First-principles data

Experimentally, In0.5Ga1.5O3 (alloy, monoclinic beta-Ga2O3 type (dominant), C2/m) has a band gap of 4.55 eV (film). According to HSE06@PBE, ordered In0.5Ga1.5O3 in Cm, #8 (ε_[010] = +0.75%, uniaxial) has a calculated band gap of 3.25 eV.

When unstrained CdS (cubic, F-43m) is measured, the band gap is 2.5 eV (direct). At the HSE06 level, zinc blende cadmium sulfide in F-43m, #216 (biaxial ε_∥ = -1%, (001) plane) shows a calculated band gap of 2.20 eV.